orthorhombic C1 Ge2 Se6 (space group C222)
functional: LDA
volume per atom: 29.6 Å^3/atom

trigonal ordered W0.5Mo0.5Se2 (space group P-3m1)
functional: HSE06@PBE
calculated electronic band gap: 1.30 eV
experiment: W0.5Mo0.5Se2 (monolayer, P63/mmc): optical gap = 1.65 eV (monolayer, 12 K, photoluminescence)

tetragonal Pb1 S1 (space group I4/mmm)
functional: LDA
remark: doubtful: it includes the strain energy of another functional's geometry
total energy with respect to the NaCl-type structure: 1.79 meV per atom

orthorhombic Ge2 Ni1 Ru1 (space group Pmc21), -1.2% biaxial strain in the (001) plane
functional: r²SCAN
lattice constant a: 3.123 Å
cell length b: 6.119 Å
unit-cell parameter c: 5.781 Å
ρ: 9.171 g/cm3
average nearest-neighbour interatomic distance: 2.383 Å
smallest first-neighbour distance of nickel: 2.356 Å

rhombohedral Ag3 Cu3 Sn2 (space group R-3m)
functional: MACE-MPA-0 (machine-learned potential)
lowest q = 0 optical phonon frequency ν_opt (minus sign if imaginary): 37.93 1/cm

Cs2ZrF6 (space group P-3m1)
functional: LDA
remark: doubtful
conduction-band effective mass: 3.57 m_0

WS2 (space group P21/c)
functional: MACE-MPA-0 (machine-learned potential)
volume per atom: 17.4 Å^3/atom
experiment: WS2 (R3m): volume = 17.74 Å³/atom (diffraction)

rhombohedral Lu1 O6 Pb2 Ta1 (space group R3)
functional: PBEsol
enthalpy of formation: -2.35 eV/atom

orthorhombic Al1 As1 Sc1 Ta1 (space group Pmmn)
functional: r²SCAN
average DOS within approximately ±0.2 eV of the Fermi level: 0.327 states/eV per atom

hexagonal ordered Hf0.5Zr0.5N (space group P-6m2), +1.6% biaxial strain in the (0001) plane, other dimensions held
functional: LDA
average nearest-neighbour interatomic distance: 2.266 Å
smallest first-neighbour distance of zirconium: 2.284 Å
longest Zr–neighbour distance in the first coordination sphere: 2.284 Å

cubic Cr3 Si1 (space group Fm-3m)
functional: PET-OMat-S (machine-learned potential)
remark: without LO-TO splitting
highest-frequency Γ mode without LO–TO splitting: 365 1/cm

Ga2AlPAs2 (space group I-4m2), -1.2% biaxial strain in the (100) plane
functional: PBEsol
conduction-band effective mass: 0.36 m_0

ordered Hf0.5Ti0.5SeTe, sheet, -1.2% uniaxial strain in its plane, at right angles to a shortest lattice vector
functional: PBE
average DOS within approximately ±0.2 eV of the Fermi level: 0.259 states/eV per atom
total energy per atom referenced to zero strain: 1.015 meV per atom
in-plane uniaxial stress (+ tensile, − compressive): -0.646 N/m

trigonal Cu2 Ga1 O4 Sc1 (space group P-3m1)
functional: MACE-MPA-0 (machine-learned potential)
compression modulus: 131 GPa

cubic ordered Mg0.75Cd0.25O (space group Pm-3m), +2% biaxial strain in the (001) plane
functional: r²SCAN
calculated electronic band gap: 1.59 eV

CoFe2O4 (space group Fd-3m), -1% biaxial strain in the (001) plane
functional: PBEsol
calculated electronic band gap: 0.00 eV